La2ZnO4 (Pnma), (101) surface
functional: r²SCAN
E_surf: 0.70 J m⁻²

CaBi6S4 (R-3m)
functional: r²SCAN
density: 7.14 g/cc
energy relative to the most stable decomposition products: 53 meV per atom
E_coh per atom: 3.10 eV atom⁻¹
electronic DOS g(EF): 0.11 per eV per atom

Mg3PdP2 (P-4m2), (100) surface
functional: r²SCAN
E_surf: 0.68 J m⁻²

NaLa2BiSeS (R3m)
functional: rev-vdW-DF2
density: 5.31 g/cc
energy relative to the most stable decomposition products: 91 meV per atom

Mg2B2O (R-3m)
functional: r²SCAN
V/N: 9.5 Å³/atom

Pb5BiTe6 (P-3m1), start: r²SCAN
functional: G₀W₀@r2SCAN
hot-electron lifetime at 2 eV (G0W0): 7.5 fs
inelastic mean free path (IMFP) of 2 eV electrons from G₀W₀: 8.2 nm
quasihole lifetime at 2 eV from one-shot GW: 21.6 fs
G0W0 hole inelastic mean free path at 2 eV: 14.0 nm
inelastic mean free path (IMFP) of 5 eV electrons from G₀W₀: 2.2 nm

Li2Ge2Te3 (R-3m)
functional: r²SCAN
computed electronic band gap: 1.22 eV

In4Sn3 (R-3m)
functional: r2SCAN, from the Fermi surface
⟨ħω_p⟩: 8.38 eV

Nb2Ru6B(110) slab (Fm-3m)
functional: r²SCAN
electron work function: 4.20 eV

PbSnSe2 (P2_1/c), temperature: 600, bands: hse06, carriers: electrons, doping: 19
functional: strained cells' levels (r2SCAN, without spin-orbit coupling)
electron deformation potential: 1.6 eV

Zn3(PO4)2 (C2/c)
functional: HSE
V/N: 14.2 Å³/atom
measured: volume = 12.80 Å³/atom (diffraction)

Mo3O3N (P63/m)
functional: Meep, on r2SCAN
wire-grid PER at 193 nm: 38.8 dB
pass-axis transmittance of the wire grid at 193 nm: 26 %

RuCuZn4 (Amm2)
functional: r²SCAN
density: 8.90 g/cc
energy relative to the most stable decomposition products: 127 meV per atom
E_coh per atom: 2.71 eV atom⁻¹
electronic DOS g(EF): 0.48 per eV per atom

CoSnTa2O8 (Cmmm)
functional: r2SCAN+U
V/N: 11.6 Å³/atom

Ti4Fe3Co (Im-3m)
functional: r²SCAN
E_f: -0.27 eV atom⁻¹

SrIr2O6 (P-31m)
functional: r²SCAN
bulk modulus K: 105 GPa

Sr8O7S (Fm-3m), temperature: 300
functional: Boltzmann equation in PET-MAD, on a structure that the potential relaxed and DFT didn't
MLIP-BTE ⟨κ_lat⟩ at 300 K: 2.84 W/m·K
largest principal value of the lattice thermal conductivity tensor at 300 K (machine learning interatomic potential, phonon BTE): 2.84 W/m·K
lowest directional lattice thermal conductivity at 300 K from the Boltzmann transport equation with a machine-learning interatomic potential: 2.84 W/m·K
lattice thermal conductivity anisotropy ratio κ_max/κ_min at 300 K (BTE, machine-learned potential): 1.00
average isotopically pure lattice thermal conductivity at 300 K (BTE, machine-learning potential): 2.85 W/m·K
mean relative phonon linewidth at 300 K (BTE, machine-learning potential): 6.18 %

WSiP3 (R3m)
functional: rev-vdW-DF2
E_f: -0.29 eV atom⁻¹

Mg2VO3 (I4/mmm)
functional: HSE
computed minimum direct band gap: 3.71 eV

TlCuHfTe3 (Pnma)
functional: r2SCAN+rVV10
E_f: -0.62 eV atom⁻¹

Fe2CoNi (P4/mmm)
functional: r²SCAN
V/N: 11.4 Å³/atom

ilmenite-type ZnSnO3(0001) slab (R-3)
functional: r2SCAN+rVV10
IP: 7.07 eV

ordered Ge0.25Si0.75C(114) slab (P-4m2)
functional: r²SCAN
E_surf: 3.06 J m⁻²

LaBi3Ge3Se3S9 (R3c), temperature: 300
functional: r²SCAN
lattice contribution to the c-axis thermal conductivity at 300 K from Boltzmann transport theory at the r2SCAN level: 0.42 W/m·K